Simulation summary

According to r2SCAN+D3(BJ)-ATM, InGa₂Al₂As₅ (Imm2, #44) has a volume of 23.6 Å³/atom.
According to PBEsol, MgInAlSe₄ (I-4, #82) ((110) plane strained biaxially by +0.5%) has a calculated band gap of 1.81 eV.
According to r2SCAN, Ca₂AlCoO₅ (P1, #1) (remark: not the ground state) has a net moment of 0.33 μB/atom.
At the r2SCAN+rVV10 level, SrPb₃S₄ (R-3m, #166) (+1% strain along [1-100], no Poisson relaxation) shows an energy relative to the unstrained cell of 0.813 meV/atom and a uniaxial stress, positive in tension of 0.972 GPa.
According to GAM, Ta3NbCo4Si4 (P-43m) has a shear modulus (Hill average) of 127.9 GPa, a Young's modulus (Hill average) of 320.9 GPa, a highest zone-centre vibration of the computed cell of 389.4 cm⁻¹, an energy of mixing from NbCoSi and TaCoSi in the F-43m structure of -0.205 meV/atom, a Poisson's ratio (Hill average) of 0.255 and a longitudinal speed of sound in a polycrystal of 6.415 km/s.
According to SCAN+rVV10, La₂RuCu₃ (R-3m, #166) has a calculated band gap of 0.00 eV.
According to PBEsol, In4GaN5 (I-4) has a shear modulus (Hill average) of 60.38 GPa, a Young's modulus (Hill average) of 159.0 GPa, an elastic constant C11 of 209.0 GPa, an elastic constant C12 of 101.3 GPa, an elastic constant C13 of 122.2 GPa and an elastic constant C33 of 189.4 GPa.
At the HLE17 level, LaSn₃P₄ (Pm-3m, #221) (remark: doubtful) shows a density of states within about 0.4 eV of the Fermi level of 0.370 states/eV per atom.
At the HSE06+D3(BJ) level, SnSTe (P6₃mc, #186) (uniaxial strain ε = -1% along [1-100]) shows a calculated band gap of 0.00 eV.
According to r2SCAN, InGa4Al2P7 (R3m) has an energy of formation of -0.55 eV/atom.
At the PBEsol level, HfCo₅ (Cmmm, #65) shows a net moment of 0.90 μB/atom.
According to AM05, hexagonal Pd2Ge (P-62m) (+1% biaxial strain in the (0001) plane) has a calculated band gap of 0.00 eV.
At the r2SCAN level, Ti2LiAl3 (Cmmm) shows a density of states within about 0.2 eV of the Fermi level of 0.445 states/eV per atom, a Drude plasma energy (mean over directions) of 3.738 eV and a resistivity times mean free path, ρλ (mean over directions) of 16.56 10⁻¹⁶ Ω m².
According to HSE06, Mn2PtNi9 (P-3m1) has a net moment of 1.40 μB/atom.
At the r2SCAN level, Be₂CuGaSe₄ (I-42m, #121) shows a hole mass (harmonic mean over directions) of 0.427 m_e.
According to HSE06, Sc₅InYN₇ (R3m, #160) has a calculated smallest direct gap of 2.179 eV and a hole mass (harmonic mean over directions) of 0.392 m_e.
At the PBEsol level, CsRbOsO4 (I-4) shows a mean electron mass of 2.91 m_e.
According to r2SCAN+SOC, Nb₉Fe₂Ru (C2/m, #12) ((001) plane strained biaxially by +1%) has a volume of 16.4 Å³/atom.
At the r2SCAN-L level, indium monobismuthide (InBi) (P4/nmm, #129) ((001) plane strained biaxially by +0.8%) (remark: doubtful) shows a density of states within about 0.2 eV of the Fermi level of 0.312 states/eV per atom.
At the LDA level, CsRbSe (F-43m, #216) (remark: without LO-TO splitting) shows a top optical phonon of 114 cm-1.
According to PBEsol, Co₂AuIn (P4/mmm, #123) has a longitudinal speed of sound in a polycrystal of 4.416 km/s, a transverse speed of sound in a polycrystal of 2.115 km/s and an elastic Debye temperature of 292.9 K.
According to rMS-RPBEl, Sr2ScRuO6 (Fm-3m) (on the lattice of Ba2ScRuO6) has a largest spin moment on one atom of 2.001 μB. As measured, unstrained Sr2ScRuO6 (P21/c) has an ordered moment of 1.97 μB (for Ru, 3 K, neutron powder diffraction).
According to r2SCAN, CsRbLiSb (P2₁/m, #11) has a mean distance from Sb to its 2 nearest neighbours of 2.679 Å.
At the r2SCAN level, Ga₂CO (R-3m, #166) (cell parameters taken from Al₂CO) shows a calculated band gap of 0.00 eV.